Formula; Symmetry; System; experimental value; Method; Remark; Result
Sc3AuGa3Si2; P-62m; -; -; DFT-HSE06; doubtful: it includes the strain energy of another functional's geometry; energy of formation -0.65 eV per atom
TaAsO5; P4/nmm, tetragonal; -; -; DFT-r2SCAN; -; volume 12.8 Å³ per atom
Hf2TaS2Se4; P3m1, trigonal; -; -; rVV10; -; density of states within about 0.2 eV of the Fermi level 0.323 states/eV per atom
CdZn5S4Se2; P3m1; -; -; DFT-r2SCAN; -; static permittivity 9.2
cadmium telluride (CdTe); -; +1.12% shear, axes [001] and [110]; unstrained CdTe (F-43m): band gap = 1.4 eV (298 K, direct); DFT-PBEsol; -; calculated smallest direct gap 0.620 eV
ZrMo3S4Se2Te2; P1, triclinic; -; -; MS0; doubtful: it includes the strain energy of another functional's geometry; energy of mixing from Mo2S2SeTe and Zr2S2SeTe in the Cm structure 80.19 meV/atom
Y3RuNi2; P4/mmm, tetragonal; -; -; optPBE-vdW; -; energy of formation -0.45 eV per atom
CuAu-I Ga0.5Al0.5As; -; -; -; DFT-HSE06; -; calculated band gap 1.87 eV
4H-zinc sulfide; -; at 7.5 GPa; ZnS (4-layer polytype, P63mc) at ambient pressure: volume = 19.81 Å³/atom (diffraction); DFT-r2SCAN; -; volume 18.1 Å³ per atom
NaCl-type magnesium telluride; -; at 2 GPa; -; G0W0+BSE; -; refractive index at 589 nm with excitons 3.100
MgZn5O6; P-3m1, trigonal; at 6 GPa; -; HSEsol; -; calculated smallest direct gap 3.291 eV
W2GeC; P63/mmc, hexagonal; at the lattice parameters of Nb2GeC; -; DFT-r2SCAN; -; lowest optical phonon at the zone centre (negative if imaginary) 43.32 cm⁻¹
Hf2SiO; P63/mmc, hexagonal; -; -; DFT (LDA); -; density of states within about 0.2 eV of the Fermi level 0.257 states/eV per atom
Ba2ZrS2Te2; I4/mmm, tetragonal; -; -; PET-OMat-S (machine-learned potential); -; bulk modulus 43 GPa
TiFe4S4; I4/m, tetragonal; -; -; DFT-PBEsol; -; "density of states within about 0.4 eV of the Fermi level 0.829 states/eV per atom; spin polarisation near the Fermi level -21.04 %; elastic constant C11 116.9 GPa; elastic constant C12 121.1 GPa; elastic constant C13 87.84 GPa; elastic constant C33 240.5 GPa"
CsCdP; P63/mmc; -; -; DFT-PBEsol; -; mean electron mass 0.05 electron masses
CoB2; P63/mmc; on the lattice of RuB2; -; DFT-HSE06; -; lowest optical phonon at the zone centre (negative if imaginary) 205.5 cm⁻¹
CuIn3As2Se2; P-4m2; -; -; DFT-HSE06; -; calculated band gap 0.47 eV
Ti2Ni; I4/mcm, tetragonal; -; -; r²SCAN+SOC; -; calculated band gap 0.00 eV
ordered BaSe0.25Te0.75; Pmmm, orthorhombic; -; -; r²SCAN+D4; -; static permittivity 12.3
VRu2Si; Fm-3m, cubic; -; -; MS-B86bl; not the ground state; volume 12.9 Å³ per atom
Pd3MgCu2; P-3m1, trigonal; -; -; r²SCAN+D3(BJ); -; volume 13.9 Å³ per atom
Na2HgSiS4; I-42m, tetragonal; under uniaxial strain of -3% in the [110] direction; -; DFT-HSE06; -; "calculated smallest direct gap 2.829 eV; energy relative to the unstrained cell 4.615 meV/atom; uniaxial stress, positive in tension -2.044 GPa"
Cd2Ge2P3Sb; C2; -; -; PET-OMat-S (machine-learned potential); -; "shear modulus (Hill average) 30.56 GPa; Young's modulus (Hill average) 77.31 GPa; Poisson's ratio (Hill average) 0.265; longitudinal speed of sound in a polycrystal 4.459 km/s; transverse speed of sound in a polycrystal 2.522 km/s; elastic Debye temperature 284.6 K"